Calculated properties

| compound | space group | system | measured | functional | remark | calculated electronic band gap [eV] |
|---|---|---|---|---|---|---|
| CaTlTeI | R3m, rhombohedral | - | - | HISS | - | 2.74 |
| SrRh2Al2 | P4/nmm | - | - | v2-sregTM | - | 0.00 |
| AuSnSb | P213 | (001) surface, 10.0 Å film | - | HSE | - | 0.00 |
| mercury sulfide | C2, monoclinic | - | HgS (red HgS, P3121): band gap 2.1 eV | DD-r2SCANH | - | 2.18 |
| potassium hydrogen selenite | P-1, triclinic | (1 1 0) face, 10.0 Å thick film | - | HSE | - | 5.68 |
| LaFeCoB2 | I-4m2 | - | - | GGA-PBEsol | doubtful: it relaxed to a cell whose proportions differ from the given one's by over 8% | 0.00 |
| HfZrBiSb | - | (11-20) film, ~10 Å thick | - | optB88-vdW | - | 0.00 |
| In2PAs | Pmc21, orthorhombic | - | - | HSE | - | 0.97 |
| LaRhP | I41md | (110) surface, 7.2 Å film | bulk LaRhP (I41md): band gap 0 eV (a metal, no gap) | MS-PBEl | - | 0.00 |
| Ba3FeSb2O6 | P-3m1 | (10-10) surface, 10.0 Å film | - | HSE | not the ground state | 0.00 |
| WMoS2Te2 | P2/m, monoclinic | sheet, 2 monolayers | - | r2SCAN+D3(BJ) | - | 1.05 |
| Tl2ZrBr6 | C2/m | - | - | HSE | - | 3.65 |
| Zr4Ru | I4/m, tetragonal | - | - | HSE | - | 0.00 |
| Nb5Se4 | I4/m, tetragonal | (1 1 0) face, 7.0 Å thick film | bulk Nb5Se4 (I4/m): band gap 0 eV (a metal, no gap) | HSE | - | 0.00 |
| Zr3C2N | P-3m1 | (10-10) surface, 11.4 Å film | - | HSE | - | 0.00 |
| Ag2GeS3 | Cc, monoclinic | (0 1 0) face, 18.1 Å thick film | bulk Ag2GeS3 (Cmc21): band gap 1.98 eV (optical absorption edge) | rev-vdW-DF2 | - | 0.87 |
| Pb8Te | I4/mmm, tetragonal | - | - | HSE | - | 0.00 |
| PbSbO2Cl | Cmcm | - | - | HSE | - | 2.84 |
| Ta5Nb | R-3m, rhombohedral | - | - | r2SCAN+SOC | - | 0.00 |
| Sr2BiSbO2Te3 | Cm, monoclinic | - | - | LAK | - | 0.75 |
| Tl2MnCl2Br4 | I4/mmm, tetragonal | (1 0 1) face, 11.4 Å thick film | - | HSE | - | 1.27 |
| AuAl | Pnma, orthorhombic | (0 1 0) face, 5.3 Å thick film | bulk AuAl (phase not stated): band gap 0 eV (metallic, no gap) | HSE | - | 0.00 |
| La5PAs4 | Immm, orthorhombic | - | - | r²SCAN | doubtful: so small a gap may close between the k-points | 0.08 |
| PdIn4 | P4/nbm, tetragonal | - | - | GGA-PBEsol | - | 0.00 |
| FePt4Zn | P4/mmm, tetragonal | (1 1 0) face, 5.8 Å thick film | - | PBEsol+DMFT | - | 0.00 |
| Hf2MoZn2 | Cmmm, orthorhombic | (1 0 0) face, 7.3 Å thick film | - | BEEF-vdW | - | 0.00 |
| Al2MoO6 | P42/mnm, tetragonal | (0 0 1) face, 12.9 Å thick film | - | HSE | - | 2.70 |
| Rh2Ni | Pmmn | (001) surface, 15.5 Å film | - | HSE03 | - | 0.00 |
| KZnP | P63/mmc, hexagonal | (11-20) face, 8.1 Å thick film | - | GAM | - | 1.36 |
| Rh3Zn2Sb | P-3m1, trigonal | (11-20) face, 4.3 Å thick film | - | SCAN+rVV10 | - | 0.00 |
| CaAg3Ga3 | P21/m, monoclinic | (0 1 0) face, 6.5 Å thick film | - | HSE12s | - | 0.00 |
| AsSb3P2 | Cm | - | - | HSE06+D3(BJ) | - | 0.53 |